First-principles data

At the PBEsol level, ScInN<sub>2</sub> (space group R3m, rhombohedral) (+2.25% [11-20] uniaxial strain) shows an arithmetic mean of the Voigt and Reuss shear moduli of 45.74 GPa, a Young's modulus (Voigt–Reuss–Hill average) of 123.5 GPa, a total energy per atom referenced to zero strain of 3.000 meV atom⁻¹, a uniaxial stress σ (positive in tension) of 2.928 GPa and a Poisson's ratio from the Hill-averaged bulk and shear moduli of 0.350.

At the PET-OMAD-S (machine-learned potential) level, beryllium chloride (space group P3<sub>1</sub>21, trigonal) shows a cell volume per atom of 20.6 Å³/atom. In experiments on BeCl2 (Ibam), the volume is 22.58 Å³/atom (diffraction).

According to r2SCAN, NaCl-type zinc sulphide has a ΔE<sub>f</sub> of -0.67 eV atom⁻¹. Experiment gives ZnS (sphalerite, F-43m) a formation enthalpy of -205.98 kJ/mol (298.15 K).

At the WC level, rocksalt calcium sulphide (space group Fm-3m, cubic) (uniaxially strained by +2.4% along [001], zero transverse strain) shows an orientationally averaged effective hole mass (harmonic average) of 0.482 m_e.

According to r2SCAN, GePdSi (space group P4/nmm, tetragonal) has a ρλ along the c-axis of 7.257 10⁻¹⁶ Ω m².

According to HSE06@PBE, aluminum antimonide (space group F-43m, cubic) has a calculated E<sub>g</sub> of 1.72 eV. In experiments on AlSb (F-43m), the band gap is 1.63 eV (300 K).

At the GW (G0W0 from PBE) level, ScAlN<sub>2</sub> (space group P3m1, trigonal) (+2.4% biaxial strain in (0001), no Poisson relaxation) shows a calculated min. direct gap of 3.985 eV.

According to LDA, zinc-blende BP (space group F-43m) (at 6 GPa) has a cell volume per atom of 10.9 Å³/atom. Measurements on BP (F-43m) at ambient pressure find a volume of 11.77 Å³/atom (diffraction).

At the r2SCAN level, AlB2-type yttrium diboride (at a pressure of 6 GPa) shows a phonon contribution to the basal-plane electrical resistivity at 300 K of 12.81 uOhm cm, a phonon-limited electrical resistivity ρ<sub>c</sub> at 300 K of 14.69 uOhm cm, an electron-phonon coupling parameter of 0.402 and an electron mean free path λ (300 K) of 10.48 nm. Experimentally, YB2 (P6/mmm) at ambient pressure has a resistivity of 39 μΩ cm (single crystal, in the basal plane, 293 K) and a resistivity of 39 μΩ cm (298 K).

According to PBEsol, rocksalt scandium antimonide (+0.5% isotropic strain within the (110) plane) has an electron-phonon resistivity at 300 K of 15.6 uOhm cm.

At the HSE06@PBE level, B2AlN3 (space group I-4m2) shows a calculated min. direct gap of 5.015 eV.

At the HSE06@PBE level, K<sub>2</sub>PtC<sub>2</sub> (space group P-3m1, trigonal) shows a calculated E<sub>g</sub> of 1.63 eV.

According to PBEsol, alpha-tantalum metal (-0.5% isotropic strain within the (001) plane) has a phonon contribution to the basal-plane electrical resistivity at 300 K of 12.10 uOhm cm, a phonon-limited electrical resistivity ρ<sub>c</sub> at 300 K of 12.36 uOhm cm, an electron-phonon coupling parameter of 0.931 and an electron mean free path λ (300 K) of 3.760 nm. Measurements on unstrained Ta (Im-3m) find a resistivity of 12.45 μΩ cm (293 K) and an electron–phonon coupling constant of 0.68 (tunnelling). Measurements on unstrained Ta (bcc, Im-3m) find a resistivity of 12.5 μΩ cm (293 K).

According to PBEsol, α-potassium hydrogen difluoride has an arithmetic mean of the Voigt and Reuss shear moduli of 15.03 GPa, a Young's modulus (Voigt–Reuss–Hill average) of 38.47 GPa, an elastic stiffness constant C<sub>11</sub> of 52.36 GPa, an elastic stiffness constant C<sub>12</sub> of 25.19 GPa, an elastic stiffness constant C<sub>13</sub> of 15.06 GPa and an elastic stiffness constant C<sub>33</sub> of 48.63 GPa.

At the PBEsol level, scandium trialuminide (space group Pm-3m, cubic) (lattice fixed to that of RhAl<sub>3</sub>) shows an average nearest-neighbour interatomic distance of 2.717 Å and an avg. NN distance at the Sc site (12 neighbors) of 2.717 Å.

At the PET-OMat-S (machine-learned potential) level, InAl<sub>2</sub>Sb<sub>2</sub>As (space group I-4m2, tetragonal) shows a compression modulus of 49 GPa.